First-principles data

Hg2Zn4Se3Te3 (P3m1) / PBE / atomic volume 29 A^3/atom
ordered In0.5Al0.5N (P3m1) / LAK / orientationally averaged effective hole mass (harmonic average) 0.541 m_e
HfTa2NbO8 (Imm2), -3% uniaxial strain along [010] / PBEsol / atomic volume 12 A^3/atom
ordered Ga1.5Al0.5O3 (Cm) / HSE06@PBE / calculated direct band gap 4.536 eV; vs lab value: Ga1.5Al0.5O3 (alloy, monoclinic beta, C2/m): band gap 5.15 eV (film, XPS energy loss onset)
HgZn5Se2Te4 (P3m1) / PET-MAD-S 1.6 (machine-learned potential) / Hill shear modulus 22.54 GPa / VRH Young's modulus 58.49 GPa / elastic stiffness c11 77.31 GPa / elastic stiffness c12 33.33 GPa / elastic stiffness c13 28.38 GPa / elastic stiffness c33 99.85 GPa
TaAl5 (R-3c) / PBE / density of states N(E) averaged over approximately EF ± 0.4 eV 0.279 states/eV per atom
SnNbBa2O6 (P4/mmm), +0.75% biaxial strain in the (001) plane / revPBE / density of states N(E) averaged over approximately EF ± 0.2 eV 0.110 states/eV per atom
ordered WS1.5Se0.5 (Cm), -1.5% uniaxial strain along [010], other dimensions held / GFN1-xTB (tight binding) / calculated direct band gap 1.893 eV